| Compound | Symmetry | Case | Method | Formation energy [eV per atom] | observed |
|---|---|---|---|---|---|
| vulcanite CuTe | Pmmn | no spin | r2SCAN+rVV10 | -0.07 | CuTe (Pmmn): formation enthalpy -23.19 kJ/mol, or -0.1202 eV/atom (powder, 298 K, high-speed emf) |
| L12 Cu₃Au | - | - | DFT-r2SCAN | -0.04 | formation enthalpy -29 kJ/mol (320 K) |